Calculated properties

With DFT (PBE), we obtain for Pd5InAs (space group P4/mmm, no. 123) (+2% biaxial strain in the (001) plane) a lattice constant a of 4.132 Å, a lattice constant c of 6.942 Å, a density of 10.11 g/cm³, a mean distance to the nearest neighbour of 2.634 Å, a shortest distance from As to its first shell of neighbours of 2.539 Å and a longest distance from As to its first shell of neighbours of 2.539 Å. Experiment gives unstrained Pd5InAs (P4/mmm) a = 3.986, c = 6.981 Å (powder XRD).
With DFT (PBEsol), we obtain for Ni6Ge2P (space group P-62m, no. 189) (+1% biaxial strain in the (0001) plane) a lattice constant a of 6.161 Å, a lattice constant c of 3.120 Å, a density of 8.557 g/cm³, a mean distance to the nearest neighbour of 2.288 Å, a shortest distance from P to its first shell of neighbours of 2.210 Å and a longest distance from P to its first shell of neighbours of 2.360 Å.
With DFT (PBEsol), we obtain for Sc4Ir7Co (space group C2/m, no. 12) (+0.8% uniaxial strain along [001]) a lattice constant a of 8.765 Å, a lattice constant b of 5.170 Å, a lattice constant c of 9.046 Å, a density of 13.72 g/cm³, a mean distance to the nearest neighbour of 2.656 Å and a shortest distance from Sc to its first shell of neighbours of 2.928 Å.
With DFT (PBE), we obtain for cubic ZnS (at 4 GPa) a lattice constant a of 5.353 Å, a density of 4.220 g/cm³, a mean distance to the nearest neighbour of 2.318 Å, a shortest distance from S to its first shell of neighbours of 2.318 Å, a longest distance from S to its first shell of neighbours of 2.318 Å and a change in volume of -4.980 %. As measured, ZnS (sphalerite, F-43m) at ambient pressure has a density of 4.1 g/cm³. As measured, ZnS (β, F-43m) at ambient pressure has a = 5.42 Å.
With DFT (PBE), we obtain for CdZnTe2 (space group R3m) (at 2 GPa) a lattice constant a of 4.445 Å, a lattice constant c of 21.97 Å, a density of 5.739 g/cm³, a mean distance to the nearest neighbour of 2.686 Å, a shortest distance from Zn to its first shell of neighbours of 2.636 Å and a longest distance from Zn to its first shell of neighbours of 2.687 Å.
Calculations on a sheet of TaNbS2Se2 with DFT (PBEsol) yield a lattice constant a of 3.384 Å, a lattice constant b of 5.851 Å, a mean distance to the nearest neighbour of 2.498 Å and a height between the outermost atoms of 3.395 Å.
Calculations on In (space group Fm-3m, no. 225) with DFT (PBEsol) yield a lattice constant a of 4.673 Å, a density of 7.474 g/cm³ and a mean distance to the nearest neighbour of 3.304 Å. In the lab, In (distorted fcc, I4/mmm) shows a density of 7.3 g/cm³.
With DFT (PBEsol), we obtain for GeSi3C4 (space group Pm, no. 6) a lattice constant a of 6.306 Å, a lattice constant b of 2.728 Å, a lattice constant c of 6.885 Å, a density of 2.910 g/cm³, a mean distance to the nearest neighbour of 1.777 Å and a β of the conventional cell of 99.22 °.
With PBE+D3(BJ), we obtain for LiHgB2C2 (space group P-3m1) (at 8 GPa) a lattice constant a of 2.729 Å, a lattice constant c of 8.796 Å, a density of 7.411 g/cm³, a mean distance to the nearest neighbour of 1.883 Å, a shortest distance from Hg to its first shell of neighbours of 2.729 Å and a longest distance from Hg to its first shell of neighbours of 2.729 Å.
With DFT (PBEsol), we obtain for Pb2Zn3S4Se (space group Imm2, no. 44) a lattice constant a of 3.949 Å, a lattice constant b of 3.998 Å, a lattice constant c of 31.41 Å, a density of 5.476 g/cm³ and a mean distance to the nearest neighbour of 2.487 Å.
Calculations on Fe2VAs3O12 (space group Cmm2) with PBE+U yield a lattice constant a of 6.380 Å, a lattice constant b of 6.466 Å and a lattice constant c of 8.915 Å.
Calculations on Ag9InSn2 (space group P-6m2) (+1.2% biaxial strain in the (11-20) plane) with DFT (PBE) yield a lattice constant a of 3.113 Å, a lattice constant c of 29.16 Å, a density of 9.108 g/cm³, a mean distance to the nearest neighbour of 2.948 Å, a shortest distance from Ag to its first shell of neighbours of 2.913 Å and a longest distance from Ag to its first shell of neighbours of 3.153 Å.
With PBE+D3(BJ), we obtain for AgO4I (space group I-42m, no. 121) (-1% biaxial strain in the (001) plane) a lattice constant a of 5.157 Å, a lattice constant c of 7.206 Å, a density of 5.177 g/cm³, a mean distance to the nearest neighbour of 1.907 Å, a shortest distance from I to its first shell of neighbours of 1.808 Å and a longest distance from I to its first shell of neighbours of 1.808 Å. In experiments on unstrained AgO4I (I41/a), the density is 5.57 g/cm³.
Calculations on Sc3CoBC3 (space group Cm, no. 8) (-1.5% uniaxial strain along [100]) with DFT (PBE) yield a lattice constant a of 12.80 Å, a lattice constant b of 3.422 Å, a lattice constant c of 4.438 Å, a density of 4.352 g/cm³, a mean distance to the nearest neighbour of 1.882 Å and a shortest distance from Co to its first shell of neighbours of 2.089 Å.
Calculations on FeAu7 (space group Im-3m, no. 229) with DFT (PBE) yield a lattice constant a of 6.535 Å, a density of 17.07 g/cm³ and a mean distance to the nearest neighbour of 2.830 Å.
Calculations on MoW3Te8 (space group Imm2, no. 44) with rev-vdW-DF2 yield a lattice constant a of 3.536 Å, a lattice constant b of 28.19 Å, a lattice constant c of 6.124 Å, a density of 9.076 g/cm³, a mean distance to the nearest neighbour of 2.735 Å and a shortest distance from Te to its first shell of neighbours of 2.732 Å.